{"formula": "Mg₃Pt₂In", "sg": "No. 123", "xc": "r²SCAN+SOC", "heat of formation [eV per atom]": -0.64}
{"formula": "MgCdPb₄S₂Se₄", "sg": "No. 8", "xc": "r2SCAN", "heat of formation [eV per atom]": -0.80}
{"formula": "BaCu₂S₂", "sg": "No. 164", "xc": "PBEsol+D3", "heat of formation [eV per atom]": -0.95}
{"formula": "Ca₄Ru₃IrGa₂Si₂", "sg": "No. 42", "xc": "r2SCAN", "heat of formation [eV per atom]": -0.63}
{"formula": "BaIn₄Bi₂", "sg": "No. 12", "xc": "AM05", "remark": "doubtful: it includes the strain energy of another functional's geometry", "heat of formation [eV per atom]": -0.24}
{"formula": "ScMoC₂", "sg": "No. 194", "xc": "r2SCAN", "heat of formation [eV per atom]": -0.52}
{"formula": "LiInS₂", "sg": "No. 166", "xc": "PBEsol+D3", "heat of formation [eV per atom]": -1.13}
{"formula": "Cd₇S₄TeSe₂", "sg": "No. 8", "xc": "SOGGA", "heat of formation [eV per atom]": -0.51}
{"formula": "In₃Ga₂AsBi₄", "sg": "No. 160", "xc": "PBEsol", "heat of formation [eV per atom]": 0.03}
{"formula": "AlInSbBi", "sg": "No. 25", "xc": "r²SCAN+D3(BJ)", "remark": "doubtful: it includes the strain energy of another functional's geometry", "heat of formation [eV per atom]": -0.11}
{"formula": "InB₄Sb₅", "sg": "No. 44", "xc": "PBEsol", "heat of formation [eV per atom]": 0.41}
{"formula": "Ti₂Ta₄N₃", "sg": "No. 8", "xc": "mBEEF", "heat of formation [eV per atom]": -1.09}
{"formula": "SrAuO₂", "sg": "No. 123", "xc": "optPBE-vdW", "heat of formation [eV per atom]": -1.64}
{"formula": "Pt6GaGe", "sg": "I-42m", "xc": "PBEsol", "heat of formation [eV per atom]": -0.41}
{"formula": "Co2GaBiO6", "sg": "R3", "xc": "PBEsol", "remark": "not the ground state", "heat of formation [eV per atom]": -1.19}
{"formula": "CsLiI2", "sg": "Immm", "xc": "vdW-DF", "heat of formation [eV per atom]": -1.93}
{"formula": "Zn₇SeS₅Te", "sg": "No. 8", "xc": "r2SCAN", "heat of formation [eV per atom]": -0.89}
{"formula": "Ba₂TlTaO₆", "sg": "No. 225", "xc": "r2SCAN", "heat of formation [eV per atom]": -2.67}
{"formula": "Mo₂SSeTe₂", "sg": "No. 6", "xc": "r²SCAN+rVV10", "heat of formation [eV per atom]": -0.51}
{"formula": "MgIn₂SnAs₄", "sg": "No. 121", "xc": "LDA", "heat of formation [eV per atom]": -0.26}
{"formula": "PtZn", "sg": "P4/nmm", "xc": "PBEsol", "heat of formation [eV per atom]": -0.33}
{"formula": "Ca₆Si₂SO", "sg": "No. 12", "xc": "r²SCAN+rVV10", "remark": "doubtful: it includes the strain energy of another functional's geometry", "heat of formation [eV per atom]": -1.38}
{"formula": "Ti₅Mo₄Al", "sg": "No. 123", "xc": "LDA", "remark": "doubtful: it includes the strain energy of another functional's geometry", "heat of formation [eV per atom]": -0.15}
{"formula": "CoS", "sg": "No. 216", "xc": "OFR2", "heat of formation [eV per atom]": -0.39, "experiment": "CoS (P63/mmc): formation enthalpy -80.8 kJ/mol (298 K)"}
{"formula": "NbNi", "sg": "No. 123", "xc": "PBEsol", "heat of formation [eV per atom]": -0.16, "experiment": "Nb6.5Ni6.5 (alloy, R-3m): formation enthalpy -293.8 kJ/mol (calorimetry)"}
{"formula": "In₂Ga₅N₄As₃", "sg": "No. 8", "xc": "LDA", "remark": "doubtful: it includes the strain energy of another functional's geometry", "heat of formation [eV per atom]": -0.36}
{"formula": "PbAl₂Si₂O₈", "sg": "No. 147", "xc": "r²SCAN+rVV10", "heat of formation [eV per atom]": -2.92}
{"formula": "Ag₂CdGeSe₂Te₂", "sg": "No. 42", "xc": "PBEsol", "heat of formation [eV per atom]": -0.17}
{"formula": "AuAg₂In", "sg": "No. 139", "xc": "PET-OMAD-S (machine-learned potential)", "heat of formation [eV per atom]": -0.11}
{"formula": "Ag₂Cu", "sg": "No. 123", "xc": "r²SCAN+SOC", "heat of formation [eV per atom]": 0.08}
{"formula": "NiCr", "sg": "No. 51", "xc": "SevenNet-l3i5 (machine-learned potential)", "heat of formation [eV per atom]": -0.02}
{"formula": "ScWN₃", "sg": "No. 11", "xc": "WC", "remark": "doubtful: it includes the strain energy of another functional's geometry", "heat of formation [eV per atom]": -1.27}